DFT results

* IrGe2 (#225), (111)-oriented surface: r²SCAN (remark: on (111), O next to Ge, H to Ir) r²SCAN barrier height ΔE‡ for dissociating adsorbed H2O 0.83 eV, r²SCAN barrier height E_b for dissociative chemisorption of gaseous H2O 0.67 eV, adsorption energy ΔE_ads of H2O dissociated into neighboring fragments, calculated with r2SCAN -0.24 eV, DFT-r2SCAN transition-state energy for bond cleavage in H2O 0.668 eV
* BaSrCaIn6O12 (P-6), (10-11) surface: r²SCAN surface energy 1.3 J m⁻²
* Cs2Li3GaO4 (#72): G0W0@r2SCAN, before the exciton theoretical G0W0 band gap without excitonic effects 6.60 eV
* Ag2ZnSiTe2Se2 (C2): HSE06 theoretical E_g^dir 1.25 eV, theoretical band gap including spin-orbit coupling 1.12 eV
* LaTh2As3 (#71): r2SCAN+rVV10 modulus of elasticity in shear 52 GPa, Young's modulus E 132 GPa
* BaV8O21 (P-1), Si on V's site: r2SCAN, against HSE06's band edges donor ionisation energy (E_C − E_D) 0.85 eV, depth of the defect's deepest level from the nearer band edge 1.20 eV, acceptor energy level E_A measured from the top of the valence band 1.58 eV, classical energy barrier to non-radiative capture at the defect 0.13 eV, acceptor-related photoluminescence band maximum ħω_max 0.69 eV
* Ag16Cu8PdP7Se32 (#1): r²SCAN maximum atomic magnetic moment μ_max 0.15 Bohr magnetons, magnetization 0.00 T, energy by which FM order is favored over the best competing order -6 meV per magnetic atom
* Bi2Se (P-3m1): r2SCAN+rVV10 enthalpy of formation -0.2 eV/atom
* CePt2In6Sn (#139): r2SCAN+rVV10 theoretical bandgap energy 0.0 eV
* ZrS (#129), (001)-oriented surface, sites: 1: RPA, on RPBE's structures adsorption energy ΔE_ads of H at the random-phase approximation (RPA) level 0.30 eV
* CaY2Ge4O12 (P4/nbm): HSE06 total magnetic moment per atom 0.0 μB per atom
* NiIr8 (#139), (301)-oriented surface, spin polarisation off: r²SCAN surface energy 2.4 J m⁻²
* YZn3 (#62): r²SCAN volume 18 Å3/atom [lab value: volume 18.62 Å³/atom (diffraction)]
* Ge4As2Te7 (#166): r2SCAN+rVV10 crystallographic density D_x 6.30 g/cm3, E_hull (compound itself excluded from the hull) 38 meV/atom, atomization energy per atom 3.08 eV/atom [lab value: density 6.3 g/cm³ (trigonal, X-ray density)]
* h-BN (#194), (0001)-oriented surface: r2SCAN+rVV10 surface energy 0.2 J m⁻²
* Th3Ni4Ge4 (#71): r²SCAN average energy of a set of vacancies 2.06 eV
* ordered CdTe0.8Se0.2 (#82): derived from HSE06, and from the study of doping limits (r2SCAN+rVV10, against HSE06's band edges) energy difference between the n-type and p-type doping limits 2.09 eV
* PbSeO3 (P21/m): r²SCAN vertical energy gap from the conduction band edge to the next band up 0.59 eV, smallest energy separation to the next band among states near the valence band maximum 0.20 eV, smallest principal effective mass of holes 1.20 m_0, effective hole mass m_h* along the direction of largest mass 7.90 m_0, absolute VBM offset between spin channels 0.00 eV, VB1–VB2 splitting at the VBM 0.57 eV
* Mn2Mo3O8 (P63mc): r²SCAN maximum atomic magnetic moment μ_max 4.07 Bohr magnetons, magnetization 0.00 T, energy by which FM order is favored over the best competing order -20 meV per magnetic atom [lab value: ordered moment 4.2 μB (for Mn, with the two Mn sites' moments constrained to be equal, at 2 K, by neutron diffraction, on a powder)]
* chalcopyrite CdSnAs2, (110)-oriented surface: r2SCAN+rVV10 surface energy 0.7 J m⁻²
* Y3O (#167): r²SCAN enthalpy of formation -1.5 eV/atom
* MnAs3 (#204): r²SCAN maximum atomic magnetic moment μ_max 3.58 Bohr magnetons, magnetization 0.00 T, absolute value of the spin polarization at E_F 0.00 %, energy by which FM order is favored over the best competing order -20 meV per magnetic atom
* Cs3BP2 (#15): HSE06 theoretical bandgap energy 2.4 eV
* 1T-CrSe2: r2SCAN+U+rVV10 volume 21 Å3/atom